Simulation summary

| compound | space group | case | functional | result | measured |
|---|---|---|---|---|---|
| CaIrSn₂ | Cmcm, No. 63 | - | r2SCAN meta-GGA | minimum swap energy ΔE_swap over pairs of unlike atoms 2.18 eV | - |
| La₂Zr₃Ge₄ | Pnma, No. 62 | - | r2SCAN meta-GGA | average volume per atom 22.7 Å³/atom | - |
| Bi₃InS₆ | R3m, No. 160 | - | HSE06+D3 | calculated minimum direct band gap 1.27 eV; volumetric mass density 6.51 g/cm³; energy relative to the most stable decomposition products 52 meV per atom | - |
| NaTl(SO4)2 | C2/m | - | r²SCAN+rVV10 | modulus of elasticity in shear 24 GPa; Young modulus 60 GPa | - |
| Ta₃C₂ | R3̄m, No. 166 | (011̄5) slab | r2SCAN meta-GGA | work function 4.01 eV | - |
| Ba₄Ag₂O | P2₁/m, No. 11 | - | r2SCAN meta-GGA | total magnetic moment per atom 0.00 Bohr magnetons per atom | - |
| BeGeN₂ | Pna2₁, No. 33 | - | DD-r²SCANH with spin-orbit coupling | DD-r²SCANH direct–fundamental gap difference Eg,dir − Eg 0.00 eV | - |
| Sc₃CoRu₂ | Cmmm, No. 65 | - | r2SCAN meta-GGA | largest atom-resolved magnetic moment 1.21 μB; volume magnetization μ0M 0.00 T; magnitude of the spin polarization at the Fermi level 0.00 %; ferromagnetic stabilization energy relative to the lowest competing magnetic order -79 meV per magnetic atom | - |
| Na2UO4 | Pbam | - | a calculation of effective masses (r²SCAN on HSE06's structure, without spin-orbit coupling) | electron density-of-states effective mass 17.04 mₑ; DOS effective mass md* for holes 3.34 mₑ; direction-averaged hole mass 3.35 mₑ; minimum energy separation to the next conduction band for states near the CBM 0.00 eV; smallest principal value of the conduction-band effective mass tensor 5.15 mₑ; energy separation between the CBM and the opposite-spin conduction band edge 0.00 eV | - |
| CaV₂O₄ | Pnma, No. 62 | - | r2SCAN meta-GGA | largest atom-resolved magnetic moment 1.45 μB; volume magnetization μ0M 0.00 T; ferromagnetic stabilization energy relative to the lowest competing magnetic order -25 meV per magnetic atom | ordered moment 1.06 μB (CaFe2O4 type, powder, for V, 4.2 K, neutron diffraction) |
| ScB₃O₆ | C2, No. 5 | - | r2SCAN meta-GGA | volumetric mass density 2.51 g/cm³; energy relative to the most stable decomposition products 40 meV per atom; E_coh 6.81 eV atom⁻¹ | - |
| ZnInGaO₄ | P2₁/m, No. 11 | - | HSE06+D3 | total magnetic moment per atom 0.00 Bohr magnetons per atom | - |
| Ba₄Ag₃In | Pmm2, No. 25 | - | r2SCAN meta-GGA | average volume per atom 37.6 Å³/atom | - |
| Sc₂SbTe | P6₃/mmc, No. 194 | (101̄2) slab | r2SCAN meta-GGA | surface energy σ 0.83 J m⁻² | - |
| CeMg₂Ni₉ | R3̄m, No. 166 | - | r2SCAN meta-GGA | largest atom-resolved magnetic moment 0.41 μB; volume magnetization μ0M 0.19 T; magnitude of the spin polarization at the Fermi level 55 % | - |
| In₂SbSe | P4/mmm, No. 123 | - | r2SCAN meta-GGA | total magnetic moment per atom 0.00 Bohr magnetons per atom | - |